Task: estimate the SG4 result for trigonal Ni7AuSn8 in #164.
Answer: volume per atom 17 Å3/atom

Measurements on C5H5NO3 (Pnma) find a volume of 10.29 Å³/atom (293 K, diffraction).
Task: estimate the rVV10 result for C5H5NO3 in Pnma.
Answer: volume per atom 10 Å3/atom

Experiment gives unstrained InSe (rhombohedral, R3m) a smallest direct gap of 1.35 eV.
Q: What does HSE06+D3 give for γ-InSe in R3m (-1% uniaxial strain along [1-100])?
A: The calculated direct gap Eg,dir is 1.284 eV, the strain energy Es is 0.586 meV atom⁻¹ and the uniaxial stress σ (positive in tension) is -0.608 GPa.

Q: What does r2SCAN give for rhombohedral Sn4STe3 in #160?
A: The min. optical phonon freq. at Γ (imag. as negative) is 27.40 cm-1.

Q: What does SOGGA11 give for Ni3Au3Ga2 in Pmmm?
A: The volume per atom is 15 Å3/atom.

Q: What does r2SCAN+rVV10 give for hexagonal Nb2MoSe4Te2 in #187?
A: The N(E) within ~0.2 eV of EF is 0.770 states/eV per atom.

As measured, PbO2 (β, P42/mnm) at ambient pressure has an optical gap of 1.7 eV.
Q: What does PBEsol give for scrutinyite (PbO2) (at 6 GPa)?
A: The calculated band gap is 0.0 eV.

Q: What does vdW-DF2 give for MnNi10 in C2/m (+3.6% uniaxial strain along [010], other dimensions held)?
A: The net magnetization is 0.8 μB/atom.

Q: What does N12 give for rhombohedral Nb2CuAl3 in #166?
A: The formation energy is -0.4 eV atom⁻¹.

Q: What does HSE06 give for monoclinic Sn3Bi6Te11Se in #8?
A: The calculated direct gap Eg,dir is 0.883 eV.

Task: estimate the r2SCAN+D3(BJ) result for orthorhombic VOBr2 in #71 (↑↓↑↓ spin stacking of (110) planes).
Answer: D_calc 4.528 g/cm³ and average nearest-neighbour interatomic distance 2.167 Å

Q: What does SevenNet-0 (machine-learned potential) give for rhombohedral Pt2CuAl4 in #166?
A: The bulk modulus K is 138 GPa.

Q: What does rev-vdW-DF2 give for HfW4Se10 in P-3m1?
A: The N(E) within ~0.4 eV of EF is 0.461 states/eV per atom.

Task: estimate the r2SCAN result for rhombohedral AlB6As7 in #146.
Answer: formation energy -0.1 eV atom⁻¹

In experiments on UO2Cl2 (Pnma), the formation enthalpy is -297 kcal/mol (298 K).
Q: What does r2SCAN+D3(BJ) give for rhombohedral UO2Cl2 in #166?
A: The formation energy is -2.6 eV atom⁻¹.

Task: estimate the rev-vdW-DF2 result for monoclinic InGaAlSe3 in #8.
Answer: formation energy -0.6 eV atom⁻¹

Task: estimate the rMS-RPBEl result for trigonal La6Mn2InGaS14 in #143 (ferromagnetic order).
Answer: net magnetization 0.4 μB/atom

Task: estimate the r2SCAN result for orthorhombic BaAg2HfSe4 in #23.
Answer: average electron effective mass 0.63 m0

Task: estimate the PET-MAD-S 1.6 (machine-learned potential) result for rhombohedral AlB4P3As2 in #160.
Answer: Hill shear modulus 100.8 GPa, VRH Young's modulus 237.1 GPa, c11 256.4 GPa, c12 39.97 GPa, c13 48.07 GPa and c33 319.6 GPa

Q: What does PET-OMat-S (machine-learned potential) give for tetragonal Ca5Ga4Pb in #123 (remark: doubtful: it relaxed to a cell whose proportions differ from the given one's by over 8%)?
A: The c44 is 33.09 GPa, the ν_VRH is 0.269, the isotropic aggregate VP is 3.786 km/s, the S-wave velocity of the polycrystalline material is 2.128 km/s and the ΘD (elastic) is 238.2 K.

Task: estimate the PBEsol result for hexagonal close-packed Lu (uniaxial [11-20] strain of +1.5%).
Answer: N(E) within ~0.2 eV of EF 1.632 states/eV per atom, Fermi-surface average of vF 3.069 10⁵ m/s, strain energy Es 1.613 meV atom⁻¹ and uniaxial stress σ (positive in tension) 1.263 GPa

Q: What does HSE06 give for Cu2BiInSe4 in I-42m?
A: The onset energy of strong light absorption (abs. coeff. 10/μm) is 2.100 eV, the R(589 nm) is 33.34 %, the n at 589 nm is 3.666, the extinction coefficient κ (λ = 589 nm) is 0.477, the n at 193 nm is 2.064 and the extinction coefficient κ (λ = 193 nm) is 1.905.

Task: estimate the r2SCAN+SOC result for monoclinic Sr2MgSn3 in #8.
Answer: N(E) within ~0.2 eV of EF 0.203 states/eV per atom

Task: estimate the evGW0@PBEsol result for orthorhombic Mg2Zn3S5 in #44.
Answer: calculated band gap 4.0 eV